First-principles data

thallium gallium disulfide (P3m1); MACE-MPA-0+D3(BJ) (machine-learned potential); modulus of rigidity (Hill average) 16.50 GPa; aggregate Young's modulus Y (VRH) 41.37 GPa; elastic tensor component C11 67.15 GPa; elastic tensor component C12 21.62 GPa; elastic tensor component C13 3.60 GPa; elastic tensor component C33 62.84 GPa
NbPtTe4 (C2/m); vdW-DF2 (remark: doubtful: it relaxed to a cell whose proportions differ from the given one's by over 8%); volume per atom 32.3 Å3/atom
Rb4GaVF12 (P-3m1), +1.5% uniaxial strain along [0001]; GGA-PBEsol (remark: without LO-TO splitting); highest phonon wavenumber at q = 0 (without LO–TO splitting) 688 cm⁻¹
ZnSnO2 (Imma); PBE+D3(BJ); minimum optical phonon frequency ω_min at the Γ point (imaginary modes negative) -101.1 cm⁻¹
palladium ditelluride (P-3m1), P = 4 GPa; LAK; volume per atom 24.9 Å3/atom; vs expt.: PdTe2 (P-3m1) at ambient pressure: volume 23.90 Å³/atom (113 K, diffraction)
KRbAu₂ (Fm-3m); r²SCAN; calculated Eg 0.25 eV
Ti₅C₂N₃ (I4/mmm), lattice parameters set to Hf₅C₂N₃ values; revTPSS; calculated Eg 0.00 eV
Sr₂TeO₅ (C2/c); GGA-PBEsol; ΔEf -2.23 eV/atom
YScB₂O₆ (R-3); GGA-PBE; calculated Eg 4.50 eV
ZrNbC₂ (R-3m); GGA-PBEsol; theoretical density 7.354 g/cm3; average nearest-neighbor distance 2.256 angstrom; lattice constant a 3.210 angstrom; length of lattice vector c 15.80 angstrom; average nearest-neighbor distance at the 6-coordinate Zr site 2.309 angstrom
Eu₂NiGa₃ (P6₃/mmc); PBE+U; largest on-site spin moment 6.740 Bohr magnetons
CuHgSBr (Pmma), (100)-plane biaxial strain: +3%; GGA-PBE; electron effective mass 0.31 mₑ
K2VO3F (Pnma); PBE+U; net magnetization 0.00 μ_B/atom
SiSn (Pmma), -2.4% biaxial strain in the (100) plane; vdW-DF-C09; volume per atom 26.4 Å3/atom
Mg₂TeSe (P-6m2); GGA-PBEsol (remark: without LO-TO splitting); highest phonon wavenumber at q = 0 (without LO–TO splitting) 338 cm⁻¹
SrTaNO₂ (Pmc2₁); PET-MAD-S 1.6 (machine-learned potential); bulk elastic modulus 148 GPa